{"compound": "Ta₂Mn₃Ni", "space_group": "R3̄m", "method": "PBEsol", "volume [Å³ per atom]": 12.6}
{"compound": "HfCuZn", "space_group": "P6̄m2", "method": "r2SCAN", "volume [Å³ per atom]": 15.7}
{"compound": "RbKBi₂O₄", "space_group": "C2", "method": "r2SCAN", "volume [Å³ per atom]": 20.3}
{"compound": "Ti2Se3", "space_group": "R-3c", "method": "r²SCAN+D3(BJ)-ATM", "volume [Å³ per atom]": 20.4}
{"compound": "Pd3NiSi3Ge", "space_group": "Pm", "method": "PET-OMat-S (machine-learned potential)", "volume [Å³ per atom]": 14.7}
{"compound": "PdFeTe₂", "space_group": "P3̄m1", "method": "LDA", "remark": "doubtful", "volume [Å³ per atom]": 19.1}
{"compound": "CdNbVO₆", "space_group": "Amm2", "method": "HSE06", "volume [Å³ per atom]": 18.7}
{"compound": "Co2Pd2Ni5", "space_group": "C2/m", "method": "MACE-MPA-0 (machine-learned potential)", "volume [Å³ per atom]": 12.0}
{"compound": "LiGaSe₂", "space_group": "P4̄m2", "method": "r2SCAN", "volume [Å³ per atom]": 23.0, "measured": "LiGaSe2 (Pna21): volume = 22.98 Å³/atom (diffraction)"}
{"compound": "USbSe", "space_group": "P4/nmm", "method": "MACE-MPA-0 (machine-learned potential)", "volume [Å³ per atom]": 24.9, "measured": "volume = 25.20 Å³/atom (diffraction)"}
{"compound": "LaB₂", "space_group": "P6/mmm", "method": "HSE06", "volume [Å³ per atom]": 13.7}
{"compound": "Ge₃SSe₅", "space_group": "P31m", "method": "rev-vdW-DF2", "volume [Å³ per atom]": 22.4}
{"compound": "Ta2Sn", "space_group": "I4/mmm", "method": "PBEsol", "volume [Å³ per atom]": 18.6}
{"compound": "AlGa₇Ge₄O₂₀", "space_group": "P2", "method": "r2SCAN", "volume [Å³ per atom]": 12.2}
{"compound": "Ta₂Rh₂GaAl", "space_group": "Amm2", "method": "r²SCAN+SOC", "volume [Å³ per atom]": 15.1}
{"compound": "DyMn₂Ge₂", "space_group": "I4/mmm", "method": "PET-OMat-S (machine-learned potential)", "volume [Å³ per atom]": 16.8}